Simulation summary

InGaO3 II (-0.8% (11-20) biaxial strain) was studied in CAM-B3LYP, where its computed bandgap energy equals 6.41 eV. In the lab, unstrained InGaO3 (β-Ga2O3 type, C2/m) shows a band gap of 3.3 eV (approximate). Within PET-OMat-S (machine-learned potential), MgSc2Ag [Fm-3m] is found to have a lowest zone-center optical phonon frequency (negative if imaginary) of 92.33 cm-1. Within HISS+SOC, MgSc3Ir2 [P4/mmm] is found to have an atomic volume of 19.5 Å^3/atom. LaPdCuGa [R3m] was studied in vdW-DF-cx, where its density of electronic states g(E) within roughly 0.2 eV on either side of the Fermi level equals 0.691 states/eV per atom and its mean carrier speed at the Fermi energy equals 4.289 10⁵ m/s. Within PBEsol, NbMoPt6Zn4 [I4/mmm] is found to have a longitudinal wave velocity of the polycrystalline aggregate of 4.710 km s⁻¹, a transverse elastic wave velocity in the polycrystal of 2.455 km s⁻¹ and an elastic Debye temperature θD of 335.7 K. BaSr2Mg6N6 [P-31m] was studied in r2SCAN, where its orientation-averaged phonon thermal conductivity at 300 K equals 6.279 W/mK, its in-plane (⊥ c) lattice thermal conductivity at 300 K equals 6.931 W/mK, its c-axis lattice thermal conductivity at 300 K equals 4.974 W/mK and its mean κ_lat of the monoisotopic crystal at T = 300 K equals 6.354 W/mK. Within HSE06, LaLiSTe [R-3m] (+1.5% (10-10) biaxial strain) is found to have a computed bandgap energy of 2.85 eV. GaAl2BP4 [Pmm2] was studied in r2SCAN, where its heat of formation equals -0.47 eV atom⁻¹. lead hafnium oxide (PbHfO3) [R3c] was studied in r2SCAN+rVV10, where its computed bandgap energy equals 3.39 eV. Experimentally, PbHfO3 (perovskite, Pbam) has a band gap of 3.4 eV (optical measurement). Within HSE06, NbPt2Zn3 [P4/mmm] (on the lattice of NbNi2Zn3) is found to have a computed bandgap energy of 0.00 eV. ZrSn3S7Se [R3m] was studied in r2SCAN, where its computed bandgap energy equals 0.88 eV. Within AM05, Mg5ZnTeS2Se3 [P1] is found to have a heat of formation of -1.07 eV atom⁻¹. Ti2PtLiIn2 [P-6m2] (on the lattice of Ti2PtPdIn2) was studied in rSCAN, where its density of electronic states g(E) within roughly 0.2 eV on either side of the Fermi level equals 0.766 states/eV per atom. Ag2CdZrO4 [I-4] was studied in DD-r2SCANH, where its computed lowest direct band-gap energy E_dir equals 2.486 eV. Ti3W5 [I-4m2] was studied in PET-OMAD-S (machine-learned potential), where its atomic volume equals 15.6 Å^3/atom. Within PBEsol, NbNi6Sn [P4/mmm] is found to have an elastic constant C33 of 288.7 GPa, an elastic constant C44 of 107.6 GPa, a ν (Hill average) of 0.307, a longitudinal wave velocity of the polycrystalline aggregate of 5.863 km s⁻¹, a transverse elastic wave velocity in the polycrystal of 3.092 km s⁻¹ and an elastic Debye temperature θD of 447.4 K.